Calculated properties

r²SCAN gives Y2Co2Al (space group Immm) a ρ of 5.60 g/cm3, an E_hull (compound itself excluded from the hull) of 9 meV per atom, a cohesive energy per atom of 4.53 eV/atom and a Fermi-level density of states of 0.42 per eV per atom.
diffusion Monte Carlo on cohesion (with LDA's fixed nodes, against r2SCAN) gives Li6NBr3 (space group #14) a change in cohesive energy on going from DFT to diffusion QMC of 0.07 eV/atom.
r²SCAN predicts that Na5InCl8 (space group #65) has a heat of formation of -1.91 eV/atom.
r²SCAN predicts that BaCrN2 (space group #64) has an incompressibility of 89 GPa.
r²SCAN predicts that InIrO4 (space group #14) has a maximum local moment m_max of 0.58 μ_B, a magnetisation μ0M of 0.00 T, an abs(P(EF)) of 0.00 % and an energy change from FM to the most stable non-FM ordering of -67 meV per magnetic atom.
r2SCAN+rVV10 gives PbSnS2 (space group #26) an atomic volume of 25.2 Å³/atom.
AFQMC on cohesion (against r2SCAN) gives BiAl(BO3)2 (space group #148) an AFQMC correction to E_coh of -0.01 eV/atom.
the RPA on a reaction (on r2SCAN's orbitals) gives wurtzite-derived Mg2SbN3 a −ΔE_RPA for O2 uptake of 9.31 eV per molecule.
r²SCAN gives half-Heusler MgCuSb (space group #216) an incompressibility of 75 GPa.
r²SCAN gives Ba2Si5N8 (space group Pmn21) an atomic volume of 12.6 Å³/atom.
r2SCAN+U predicts that Mg3NiO4 (space group I4/mmm) has a heat of formation of -2.61 eV/atom.
r²SCAN predicts that Ca3MgO4 (space group R-3m) has a heat of formation of -3.09 eV/atom.
r2SCAN+U gives Ti3GeO8 (space group #21) a shear modulus of 69 GPa and a tensile modulus of 185 GPa.
r2SCAN+rVV10 gives wurtzite CdS (space group #186) a ρ of 4.79 g/cm3 and a cohesive energy per atom of 2.99 eV/atom. When CdS (P63mc) is measured, the density is 4.82 g/cm³ (300 K) and the cohesive energy is 132 kcal/mol.
derived from the RPA on a second structure type (on r2SCAN's orbitals) gives PdPtGe (space group #129) an unsigned energy difference vs. the MgAgAs-type half-Heusler structure (RPA) of 48 meV per atom.
r2SCAN+rVV10 gives CaAs2P (space group #2) a ρ of 4.17 g/cm3, an E_hull (compound itself excluded from the hull) of 27 meV per atom, a cohesive energy per atom of 3.66 eV/atom and a Fermi-level density of states of 0.03 per eV per atom.
r2SCAN+U gives K2Mo2O7 (space group #2) a ρ of 3.61 g/cm3 and an E_hull (compound itself excluded from the hull) of -20 meV per atom.
HSE predicts that CuHg2BS4 (space group #82) has a calculated Eg^dir of 1.25 eV.
r2SCAN+rVV10 gives KCu2S3 (space group #63) a heat of formation of -0.56 eV/atom.
r²SCAN predicts that the Cu3Au-type Mn3Sb(111) surface has a work function of 4.03 eV.
r2SCAN+U predicts that LiMnPO4 (space group #9) has an atomic volume of 12.6 Å³/atom. When LiMnPO4 (Pnma) is measured, the volume is 10.81 Å³/atom (diffraction).
r²SCAN predicts that La2CoH6 (space group #225) has a heat of formation of -0.56 eV/atom.
r²SCAN gives PrFe4B4 (space group P42/n) (remark: 4f moments left out) a maximum local moment m_max of 1.85 μ_B, a magnetisation μ0M of 0.00 T, an abs(P(EF)) of 0.00 % and an energy change from FM to the most stable non-FM ordering of -119 meV per magnetic atom.
r²SCAN gives RhPdSb (space group #129) a calculated electronic band gap of 0.00 eV.